## Ga3AlN2P2 (Amm2, No. 38)
PBEsol results
calculated VBM–CBM gap: 0.00 eV

## orthorhombic LaGaO3, [100], [010] shear strain component = +3.6%
r2SCAN results
remark: doubtful
calculated VBM–CBM gap: 4.35 eV
measured: unstrained LaGaO3 (orthorhombic perovskite, Pnma): band gap 4.4 eV

## stannite Ag2CdGeSe4 (I-42m)
r²SCAN+SOC results
calculated VBM–CBM gap: 0.23 eV

## Co2AlSi (cobalt aluminum silicide) (P4/mmm, No. 123)
optB88-vdW results
calculated VBM–CBM gap: 0.00 eV

## In4AlP5 (indium aluminum phosphide) (R3m, No. 160), at the lattice parameters of In4AlAs5
r2SCAN results
calculated VBM–CBM gap: 0.77 eV
measured: Al0.2In0.8P (P63mc): band gap 1.8 eV (nanostructure, 300 K, broad cathodoluminescence peak assigned to the shell)

## K2AgSbO4 (I-4, No. 82), -2% biaxial strain parallel to (001)
DD-r²SCANH results
calculated VBM–CBM gap: 3.83 eV

## KCd2AlS4 (potassium cadmium aluminum sulfide) (I-42m, No. 121)
HSE06 results
calculated VBM–CBM gap: 2.53 eV

## B2 YAu (Pm-3m)
LDA results
calculated VBM–CBM gap: 0.00 eV

## Cd2Zn2S3Se (Cmm2, No. 35)
HSE06 results
calculated VBM–CBM gap: 2.28 eV

## intermetallic LaIrIn5 (P4/mmm, No. 123)
LDA results
calculated VBM–CBM gap: 0.00 eV

## BaSi6N8O (Imm2, No. 44)
HSE06 results
calculated VBM–CBM gap: 5.62 eV

## C15 LaCo2 (Fd-3m, No. 227)
HSE06 results
calculated VBM–CBM gap: 0.00 eV

## NiCu (Pm-3m)
HISS results
calculated VBM–CBM gap: 0.00 eV

## PtZnF6 (platinum zinc fluoride) (R-3, No. 148), at the lattice parameters of PtHgF6
PBEsol results
calculated VBM–CBM gap: 1.65 eV

## BaNiPF (P4/nmm, No. 129)
HSE06 results
calculated VBM–CBM gap: 0.00 eV

## In6TeS5 (Cm, No. 8)
HSE06+D3(BJ) results
calculated VBM–CBM gap: 1.48 eV